* Sc₃AlO₆ (R-3): MACE-MPA-0 (machine-learned potential) elastic constant C44 91.14 GPa, Poisson's ratio (Hill average) 0.291, longitudinal speed of sound in a polycrystal 8.744 km/s, transverse speed of sound in a polycrystal 4.749 km/s, elastic Debye temperature 706.9 K
* TaAs (I41md): SevenNet-0 (machine-learned potential) elastic constant C44 41.05 GPa
* Cr₂FeRuN (P4/mmm): SevenNet-l3i5 (machine-learned potential) elastic constant C44 18.67 GPa
* Ni₂Cu₃Al₃ (P-6m2): EAM (force field) elastic constant C44 15.93 GPa
* lithium bismuthate (R-3c): MACE-MPA-0 (machine-learned potential) elastic constant C44 55.82 GPa
* CaFe₂ZrO₆ (R3): CHGNet 0.3.0 (machine-learned potential) (remark: doubtful: it relaxed to a cell whose proportions differ from the given one's by over 8%) elastic constant C44 45.98 GPa, Poisson's ratio (Hill average) 0.331, longitudinal speed of sound in a polycrystal 6.270 km/s, transverse speed of sound in a polycrystal 3.155 km/s, elastic Debye temperature 459.3 K
* SnLa2TiO6 (R-3): SevenNet-l3i5 (machine-learned potential) elastic constant C44 26.68 GPa, Poisson's ratio (Hill average) 0.335, longitudinal speed of sound in a polycrystal 4.702 km/s, transverse speed of sound in a polycrystal 2.344 km/s, elastic Debye temperature 320.0 K
* SrHfBr₂ (P-3m1): PET-MAD-S 1.6 (machine-learned potential) elastic constant C44 24.00 GPa, Poisson's ratio (Hill average) 0.185, longitudinal speed of sound in a polycrystal 3.228 km/s, transverse speed of sound in a polycrystal 2.007 km/s, elastic Debye temperature 226.0 K
* Ta₄TiNbC₂N₄ (P3m1): MACE-MPA-0 (machine-learned potential) elastic constant C44 40.67 GPa
* InGa₂PBi₂ (I-4m2): PET-MAD-S 1.6 (machine-learned potential) elastic constant C44 30.14 GPa
* IrCoNi₂Si₈ (P4mm): PET-OMat-S (machine-learned potential) elastic constant C44 57.46 GPa, Poisson's ratio (Hill average) 0.366, longitudinal speed of sound in a polycrystal 5.993 km/s, transverse speed of sound in a polycrystal 2.758 km/s, elastic Debye temperature 386.5 K
* TaW₂N₃ (R32): PET-OMat-S (machine-learned potential) elastic constant C44 135.4 GPa, Poisson's ratio (Hill average) 0.293, longitudinal speed of sound in a polycrystal 6.059 km/s, transverse speed of sound in a polycrystal 3.278 km/s, elastic Debye temperature 496.0 K
* AuCuIn₄ (I422): MACE-MPA-0 (machine-learned potential) elastic constant C44 9.11 GPa
* ordered CdS₀.₅Te₀.₅ (P3m1): PET-MAD-S 1.6+D3(BJ) (machine-learned potential) elastic constant C44 11.38 GPa, Poisson's ratio (Hill average) 0.366, longitudinal speed of sound in a polycrystal 3.548 km/s, transverse speed of sound in a polycrystal 1.629 km/s, elastic Debye temperature 176.9 K
* ordered Hg₀.₅Zn₀.₅Se (P6₃mc): Stillinger-Weber (force field) elastic constant C44 17.42 GPa, Poisson's ratio (Hill average) 0.331, longitudinal speed of sound in a polycrystal 3.574 km/s, transverse speed of sound in a polycrystal 1.798 km/s, elastic Debye temperature 204.5 K
* ZnCdHgSe₃ (P3m1): PET-OMat-S (machine-learned potential) elastic constant C44 15.92 GPa, Poisson's ratio (Hill average) 0.331, longitudinal speed of sound in a polycrystal 3.378 km/s, transverse speed of sound in a polycrystal 1.699 km/s, elastic Debye temperature 186.8 K
* SnPb₃Ge₄ (P3m1): PET-MAD-S 1.6 (machine-learned potential) elastic constant C44 17.06 GPa
* Mg₇S₄Se₃ (R3m): PET-MAD-S 1.6+D3(BJ) (machine-learned potential) elastic constant C44 16.12 GPa
* body-centered cubic molybdenum: r²SCAN elastic constant C44 107.0 GPa, Poisson's ratio (Hill average) 0.299, longitudinal speed of sound in a polycrystal 6.621 km/s, transverse speed of sound in a polycrystal 3.546 km/s, elastic Debye temperature 471.1 K; vs experiment: C44 110 GPa (single crystal, 293 K, ultrasonic), Poisson's ratio 0.3 (bcc, 298 K), longitudinal speed of sound 6.29 km/s (293 K), transverse speed of sound 3350 m/s, or 3.35 km/s (298 K), Debye temperature 460 K (calorimetric, low-temperature specific heat)
* face-centered cubic ruthenium metal: r²SCAN elastic constant C44 263.5 GPa, Poisson's ratio (Hill average) 0.252, longitudinal speed of sound in a polycrystal 6.967 km/s, transverse speed of sound in a polycrystal 4.009 km/s, elastic Debye temperature 555.3 K; vs experiment: Ru (hcp, P63/mmc): Poisson's ratio 0.25 (298 K, annealed), longitudinal speed of sound 6530 m/s (293 K), transverse speed of sound 3740 m/s; Ru (hexagonal, P63/mmc): Debye temperature 600 K
* fcc aluminium: GGA-PBE elastic constant C44 35.02 GPa, Poisson's ratio (Hill average) 0.323, longitudinal speed of sound in a polycrystal 6.657 km/s, transverse speed of sound in a polycrystal 3.406 km/s, elastic Debye temperature 446.4 K; vs experiment: C44 28.3 GPa (fcc, single crystal), Poisson's ratio 0.35 (polycrystal, 295 K), longitudinal speed of sound 6420 m/s (298 K, rolled), transverse speed of sound 3.12 km/s (by resonant ultrasound spectroscopy, on an annealed polycrystal), Debye temperature 420 K (approximate value)
* Ca₂ZrSnO₆ (P4/mmm): rigid-ion Morse (force field) elastic constant C44 70.59 GPa
* wurtzite AlP (P63mc): PET-OMAD-S (machine-learned potential) elastic constant C44 33.35 GPa, Poisson's ratio (Hill average) 0.290, Vickers hardness (empirical estimate) 6.077 GPa, longitudinal speed of sound in a polycrystal 7.606 km/s, transverse speed of sound in a polycrystal 4.139 km/s, elastic Debye temperature 502.4 K; vs experiment: AlP (F-43m): Debye temperature 687 K (300 K); AlP (zincblende, F-43m): Vickers hardness 9.4 GPa
* SmNi₂Si₃ (P6/mmm): PET-OMat-S (machine-learned potential) elastic constant C44 61.78 GPa